{"formula": "Zn4AuTi", "sg": "P6/mmm, no. 191", "xc": "DFT-r2SCAN", "calculated band-gap energy [eV]": 0.00}
{"formula": "Au6PdBa2Si", "sg": "R-3m, no. 166", "xc": "DFT-HSE06", "calculated band-gap energy [eV]": 0.00}
{"formula": "B1 KF", "xc": "GW (G0W0 from r2SCAN)", "calculated band-gap energy [eV]": 10.66, "experimental value": "band gap = 10.8 eV"}
{"formula": "TlH2AsO4", "sg": "I-42d, no. 122", "xc": "DFT-HSE06", "calculated band-gap energy [eV]": 5.46}